Computed values

| Compound | Symmetry | Case | Method | Remark | Result | observed |
|---|---|---|---|---|---|---|
| Ga5AlAs5Sb | Cm | substitutional P impurity at the Sb site (P_Sb), sublattice concentration 1/4 | DD-r2SCANH | - | theoretical largest energy gap near the Fermi level 1.493 eV; theoretical HOMO-LUMO energy gap ΔEHL 1.493 eV | - |
| cubic gallium nitride | - | substitutional Cr impurity at the Ga site (Cr_Ga), x_Cr = 6.25% | r2SCAN+rVV10 | - | net spin magnetic moment per cell 2.926 μB; maximum local spin moment 2.404 μB | - |
| Sc2CrSbO8 | Cmmm | neutral Li in an interstitial position (Li_i), 24-site supercell | r²SCAN | - | net spin magnetic moment per cell 3 μB; maximum local spin moment 1.429 μB | - |
| AuBi2Sb | R-3m | - | PET-OMAD-S (machine-learned potential) | - | ΔEf 0.01 eV atom⁻¹ | - |
| Ti6Ir5 intermetallic | Cmmm | - | HSE06 | - | theoretical band-gap energy 0.00 eV | - |
| InGa2As2Sb | Cm | neutral Ga vacancy defect (Vac_Ga) (next to 3 As and 1 Sb), supercell size: 36 atoms, reference: pure elements | HSE06 | doubtful: it includes the strain energy of another functional's geometry | formation enthalpy 3.78 eV | - |
| strontium orthovanadate | R-3m | substitutional As impurity at the vanadium site (As_V), sublattice concentration 1/4 | MS1 | - | theoretical largest energy gap near the Fermi level 4.237 eV; theoretical HOMO-LUMO energy gap ΔEHL 4.237 eV | undoped Sr3V2O8 (R-3m): band gap = 3.75 eV (powder, UV-vis diffuse reflectance) |
| Ca3La3Pd4 | C2 | neutral La vacancy (site 1 of 2), 30-atom cell, from the pure elements | optB88-vdW | doubtful: it includes the strain energy of another functional's geometry | formation enthalpy 2.36 eV | - |
| Co2Pt2Ni5 | C2/m | (100) surface, 10.2 Å film | HISS | doubtful: it includes the strain energy of another functional's geometry | specific surface energy 1.53 J m-2 | - |
| Nb14VSn | P4/mmm | neutral Nb vacancy (site 1 of 5), 32-atom cell, from the pure elements | vdW-DF2 | doubtful: it includes the strain energy of another functional's geometry | formation enthalpy 1.32 eV | - |
| PbN3Br(010) | Pnma | slab thickness = 8.4 Å | HISS | - | electron affinity (EA) 2.95 eV | - |
| InB2P2As | P3m1 | (11-20) surface, 7.0 Å film | r²SCAN | - | theoretical lowest direct band-gap energy E_dir 0.943 eV | - |
| BaInAlTe4 (barium indium aluminum telluride) | P4/nbm | - | r²SCAN | - | orientationally averaged effective hole mass (harmonic average) 0.753 m0 | - |
| CaPtPdGa2 intermetallic | P4/nmm | (100) surface, slab thickness = 8.2 Å | r²SCAN | - | theoretical band-gap energy 0.00 eV | - |
| MAX-phase Ti2GaN | - | substitutional Ag impurity at the Ti site (Ag_Ti), sublattice concentration 1/16 | r²SCAN | - | ΔE_sub 3.49 eV | - |
| Ca3YHf2As6 (calcium yttrium hafnium arsenide) | C2/m | - | r2SCAN+SOC | - | DOS near EF (about ±0.4 eV) 0.272 states/eV per atom | - |
| La3ScZn4 intermetallic | P4/mmm | neutral Zn vacancy defect (Vac_Zn) (5-fold site), 32-site supercell | r2SCAN+D3(BJ)-ATM | - | DOS near EF (about ±0.4 eV) 0.890 states/eV per atom | - |
| AuAgCuIn intermetallic | P3m1 | (11-20) surface, slab thickness = 6.0 Å | r2SCAN+SOC | doubtful: it includes the strain energy of another functional's geometry | specific surface energy 0.69 J m-2 | - |
| lead dioxide | Pnma | substitutional Pd impurity at the Pb site (Pd_Pb), sublattice concentration 1/8 | r2SCAN+SOC | doubtful: it includes the strain energy of another functional's geometry | ΔE_sub 1.58 eV | - |
| SrAg2SeTe | P3m1 | - | MS0 | doubtful: it includes the strain energy of another functional's geometry | ΔEf -0.84 eV atom⁻¹ | - |
| TiMnS4 (titanium manganese sulfide) | P2/m | isolated sheet, 2-layer slab | r²SCAN | - | electron affinity (EA) 5.86 eV | - |
| CsCl-type iron monosilicide | - | substitutional As impurity at the Si site (As_Si), sublattice concentration 1/16 | MS-PBEl | - | DOS near EF (about ±0.4 eV) 0.426 states/eV per atom | - |
| ScHfZrAl3 intermetallic | Imm2 | - | PBEsol | - | DOS near EF (about ±0.4 eV) 0.759 states/eV per atom; energy relative to the composition-weighted average of ScZr2Al3 and ScHf2Al3 in their Imma forms -0.140 meV per atom | - |
| Fe6GaGe (iron gallium germanide) | P4/mmm | - | PBEsol | - | total magnetic moment per atom 1.39 μ_B/atom | - |